DFT results

| formula | symmetry | case | theory | remark | result | experiment |
|---|---|---|---|---|---|---|
| CrTiN | P3m1, No. 156 | in the unit cell of TiWN | DFT (PBEsol) | doubtful | average distance from each atom to its closest neighbor 2.021 angstrom; average distance from the Cr site to its 3 nearest neighbors 1.988 angstrom | - |
| Ca3PbO4 | C2/m, No. 12 | - | HSE06@PBE | - | calculated smallest direct gap 3.612 eV | - |
| Ni6Ir2GeSi7 | Pm, No. 6 | - | SevenNet-l3i5 (machine-learned potential) | - | V/N 13.0 Å³/atom | - |
| orthorhombic tridymite (silica) | C222_1, No. 20 | uniaxial strain ∥ [010]: +2%, transverse dimensions constant | HSE06@PBE | - | calculated band gap 7.29 eV | unstrained SiO2 (quartz, P3121): band gap 9.0 eV (approximate) |
| hexagonal vanadium diboride | - | - | PW91 | - | mean density of states in a window of roughly ±0.2 eV centred on EF 0.406 states/eV per atom; Fermi velocity averaged over the Fermi surface 4.900 10⁵ m/s | - |
| ordered Sn0.5Ge0.25Si0.25 | R3m, No. 160 | +3.6% equibiaxial strain in (0001) | PBE0 | - | calculated band gap 0.81 eV | - |
| SnZnO2 | P4mm, No. 99 | - | PBE+D3(BJ) | - | V/N 16.8 Å³/atom | - |
| ordered Ta0.5Nb0.5O2 | P2_1/c, No. 14 | - | DFT (PBE) | doubtful: it includes the strain energy of another functional's geometry | E_f -2.55 eV per atom | - |
| Au2Na4CSe | Amm2, No. 38 | - | revTPSS | doubtful: it includes the strain energy of another functional's geometry | E_f -0.10 eV per atom | - |
| CrTi3ZrN5 | I4mm | -1.6% biaxial strain in the (001) plane | HSE06 hybrid DFT | - | calculated band gap 0.00 eV | - |
| PtMn4O5 | P2/m, No. 10 | - | PBE+U | - | net magnetization 0.01 μB per atom | - |
| MoSSe | - | two-dimensional structure, uniaxial ε = +3.6% along the shortest lattice translation | HSE06 hybrid DFT | - | calculated smallest direct gap 1.854 eV | - |
| WSiC2 | Cm, No. 8 | - | DFT (PBEsol) | - | V/N 11.5 Å³/atom | - |
| Pb2TiSnO6 | P4/mmm | - | HSE06 hybrid DFT | - | calculated smallest direct gap 3.080 eV | - |
| cubic CsSnBr3 | Pm-3m | - | DFT (PBEsol) | - | D_calc 4.218 g cm⁻³; average distance from each atom to its closest neighbor 3.131 angstrom; lattice parameter along the a axis 5.783 angstrom; average distance from the Br site to its 2 nearest neighbors 2.892 angstrom | a = 5.803 Å (cubic perovskite, 300 K, powder XRD) |
| Bi2MnTe4 | - | two-dimensional structure | LDA+U | - | conduction band minimum below the vacuum level 4.20 eV | - |
| Cu3Se2Te | P3m1, No. 156 | under biaxial strain of +3% in the (0001) plane, other dimensions fixed | DFT (PBE) | - | mean density of states in a window of roughly ±0.4 eV centred on EF 0.376 states/eV per atom | - |
| SnCaCl4 | P4/nmm, No. 129 | - | rev-vdW-DF2 | - | electron band mass 0.63 mₑ | - |
| sinoite (disilicon dinitride oxide) | - | +2% equibiaxial strain in (001) | HSE06@PBE | - | calculated band gap 6.22 eV | - |
| ordered Mg0.25Zn0.75S | P3m1, No. 156 | -1.5% equibiaxial strain in (0001) | DFT (PBEsol) | - | V/N 19.6 Å³/atom | - |
| ordered Ge0.75Si0.25 | P-4m2, No. 115 | - | GFN1-xTB (tight binding) | - | Hill shear modulus 36.46 GPa; Young's modulus (Voigt–Reuss–Hill average) 93.70 GPa; C11 126.0 GPa; C12 38.18 GPa; C13 54.30 GPa; C33 108.5 GPa | - |
| sodium indate (NaInO2) | R-3m, No. 166 | uniaxially strained by +1% along [11-20] | DFT (PBEsol) | - | electron band mass 0.27 mₑ | - |
| TiHf2S6 | - | two-dimensional structure | HSE06 hybrid DFT | - | ionization energy 6.63 eV | - |
| GaSi2 | P-3m1 | - | DFT (PBEsol) | doubtful | mean density of states in a window of roughly ±0.2 eV centred on EF 0.378 states/eV per atom | - |
| NiPtCo6Fe6 | P4mm, No. 99 | - | DFT (PBE) | - | lattice parameter along the a axis 2.853 angstrom; cell length c 20.29 angstrom; D_calc 9.477 g cm⁻³; average distance from each atom to its closest neighbor 2.455 angstrom; min. Fe–1NN distance 2.408 angstrom; distance from iron to the furthest atom in its first coordination sphere 2.488 angstrom | - |
| rock-salt cadmium telluride | Fm-3m, No. 225 | - | DFT (PBEsol) | - | mean density of states in a window of roughly ±0.2 eV centred on EF 0.429 states/eV per atom; Fermi velocity averaged over the Fermi surface 5.922 10⁵ m/s | - |
| NiSi3P4 | I-42m, No. 121 | -0.75% equibiaxial strain in (110) | DFT (PBEsol) | - | out-of-plane strain normal to (110) 0.505 % | - |
| zinc-blende gallium bismuthide | - | - | DFT (PBEsol) | - | V/N 31.7 Å³/atom | - |
| 15R-zinc sulfide | - | +1.12% shear, axes [1-100] and [0001] | BLYP | - | calculated smallest direct gap 1.950 eV | unstrained ZnS (sphalerite, F-43m): band gap 3.6 eV (at Γ) |
| AlAgAuLi | F-43m, No. 216 | - | SCAN | - | mean density of states in a window of roughly ±0.2 eV centred on EF 0.249 states/eV per atom; Fermi velocity averaged over the Fermi surface 12.81 10⁵ m/s | - |
| TaNa2SbO6 | R-3, No. 148 | - | SevenNet-l3i5 (machine-learned potential) | - | bulk modulus B0 141 GPa | - |
| Co2Sn | P63/mmc | at 6 GPa | DFT-LDA | - | calculated band gap 0.00 eV | - |